Simulation summary

## Ag₂ClBr (No. 123)
HSE06@PBE results
remark: doubtful: the step to a band edge, which was taken from another method's bands, may not hold here
computed VBM–CBM gap: 1.25 eV

## SnHf₂SiO₈ (No. 119), biaxially strained by -2% in the (100) plane
DFT (PBE) results
computed VBM–CBM gap: 3.60 eV

## Ga₅YN₆ (No. 156)
HSE06 hybrid DFT results
computed VBM–CBM gap: 2.96 eV

## In₈CuAg₃ (No. 21)
DFT (PBEsol) results
computed VBM–CBM gap: 0.00 eV

## CaCd₂N₂ (No. 139)
DFT (PBE) results
computed VBM–CBM gap: 0.00 eV

## InCaRbP₂ (No. 115), (001) biaxial strain, ε∥ = +2.4%, ε⊥ = 0
DFT (PBEsol) results
computed VBM–CBM gap: 0.68 eV

## HfO2 (P42/nmc)
HSE06@PBE results
computed VBM–CBM gap: 6.45 eV
observed: HfO2 (phase not stated): band gap 5.6 eV

## Ge₃Si (No. 166), biaxially strained by +1.5% in the (0001) plane
HSEsol results
remark: doubtful: the step to a band edge, which was taken from another method's bands, may not hold here
computed VBM–CBM gap: 0.53 eV

## SnPbTi₂O₆ (No. 148)
DFT (PBE) results
computed VBM–CBM gap: 2.02 eV

## cinnabar-type HgO
HSE06 hybrid DFT results
computed VBM–CBM gap: 2.24 eV
observed: HgO (Pnma): band gap 1.9 eV (powder)

## tiemannite (HgSe), biaxially strained by -2.4% in the (111) plane
PBEsol+D3(BJ)-ATM results
computed VBM–CBM gap: 0.00 eV
observed: unstrained HgSe (F-43m): band gap 0.0 eV (zero-gap material)

## zinc-blende SiGe
GW (G0W0@PBE) results
computed VBM–CBM gap: 1.05 eV
observed: Si0.5Ge0.5 (alloy, amorphous): optical gap 1.45 eV (film, hydrogenated a-Si,Ge:H, about 50 at.% Ge, glow discharge, Tauc plot)

## Co₄NbTa (No. 166), -3% uniaxial deformation along [11̄00]
DFT (PBEsol) results
computed VBM–CBM gap: 0.00 eV

## AlBN₂ (No. 187)
HSE06 hybrid DFT results
computed VBM–CBM gap: 3.80 eV

## SnZn₂SiO₆ (No. 146)
DFT (PBE) results
computed VBM–CBM gap: 1.78 eV

## In₈Se₃S (No. 156)
DFT-LDA results
computed VBM–CBM gap: 0.00 eV

## Y₂Cl₃Br₃ (No. 6)
HSE06 hybrid DFT results
computed VBM–CBM gap: 4.53 eV

## HgCdS₂ (No. 156), biaxially strained by +1.5% in the (0001) plane
DFT-LDA results
computed VBM–CBM gap: 0.33 eV

## BaCaTi2O6 (P4/mmm), +2% uniaxial strain along [001], other dimensions held
r2SCANh results
computed VBM–CBM gap: 2.99 eV

## InBe₂N₂Cl (No. 187)
HSE06 hybrid DFT results
computed VBM–CBM gap: 1.90 eV

## Na₂HPO₄ (No. 4), -0.5% uniaxial deformation along [010]
r2SCAN meta-GGA results
computed VBM–CBM gap: 5.73 eV

## ZrHfO₄ (No. 115), biaxially strained by -1.6% in the (001) plane
HSE06@PBE results
computed VBM–CBM gap: 6.35 eV

## Ag₂NiMn (No. 123), with the lattice vectors of MnNiZn₂
r2SCAN+rVV10 results
computed VBM–CBM gap: 0.00 eV

## VMoTi₂Si₄ (No. 25), (010) biaxial strain, ε∥ = +3%, ε⊥ = 0
DFT (PBE) results
computed VBM–CBM gap: 0.00 eV

## TiZrPb₂O₆ (No. 99), biaxially strained by +2.4% in the (001) plane
HSE06 hybrid DFT results
computed VBM–CBM gap: 3.00 eV

## InI, nanosheet, in-plane uniaxial ε = +1%, ⊥ shortest lattice translation, other dimensions kept constant
HSE06 hybrid DFT results
computed VBM–CBM gap: 2.78 eV

## SnMg₅CaGeO₂ (No. 38)
DFT-LDA results
computed VBM–CBM gap: 0.00 eV

## TaSi₃Ge₄ (No. 115)
GFN1-xTB (tight binding) results
computed VBM–CBM gap: 0.00 eV

## CuMgP (No. 62), strained +1.5% in shear between [100] and [001]
DFT-LDA results
computed VBM–CBM gap: 0.00 eV

## Ca6ZrO8 (Fm-3m)
mBJ results
computed VBM–CBM gap: 5.52 eV

## NbTaY₂O₈ (No. 21), 3 GPa
DFT (PBE) results
computed VBM–CBM gap: 2.19 eV

## MoWAsP (No. 25), +1.5% uniaxial deformation along [010]
DFT (PBE) results
computed VBM–CBM gap: 0.00 eV